DFT results

C11b Cr2Al by hybrid DFT (HSE06) => lowest ω_opt(Γ) (< 0 if imaginary) 256.3 cm-1
rhombohedral BaPdInGa (space group R3m, No. 160) by r2SCAN+SOC => mean density of states in a window of roughly ±0.2 eV centred on E_F 0.709 states/eV per atom, average electron speed at the Fermi level 4.303 10⁵ m/s
triclinic CuAgIn2Se2Te2 (space group P1, No. 1) by DFT-PBEsol (remark: without LO-TO splitting) => ω_max(Γ) 201 cm-1
monoclinic ordered Si0.25Ge0.75S (space group Cm, No. 8) by HSE06+D3(BJ) => volume per atom 23 Å^3/atom
rhombohedral Y6BiO12 (space group R-3, No. 148), -0.8% axial strain in the [0001] direction by MACE-MPA-0 (machine-learned potential) => volume per atom 14 Å^3/atom
Cs2BaSrBi2 (space group P-4m2) by hybrid DFT (HSE06) => volume per atom 53 Å^3/atom
monoclinic PdP2 (space group C2/c, No. 15) by hybrid DFT (HSE06) => calculated smallest direct gap 1.390 eV
tetragonal Ca2AgZn (space group P4/mmm, No. 123) by PET-OMat-S (machine-learned potential) => lowest ω_opt(Γ) (< 0 if imaginary) 37.67 cm-1
monoclinic Be2Ge2P3Sb (space group C2, No. 5) by TASK => effective mass of electrons 0.39 m₀
hexagonal NbRu2 (space group P6_3/mmc, No. 194) by PET-OMat-S (machine-learned potential) => lowest ω_opt(Γ) (< 0 if imaginary) -64.64 cm-1
rhombohedral MgZn4SeTe4 (space group R3m, No. 160) by TASK => calculated smallest direct gap 2.050 eV
trigonal Mg2SiO4 (space group P-3m1, No. 164), +2.4% strain along [1-100], no Poisson relaxation by DFT (r2SCAN) (remark: without LO-TO splitting) => ω_max(Γ) 972 cm-1 [experiment: unstrained Mg2SiO4 (spinel, Fd-3m): highest zone-centre phonon 837 cm⁻¹ (powder, micro-Raman)]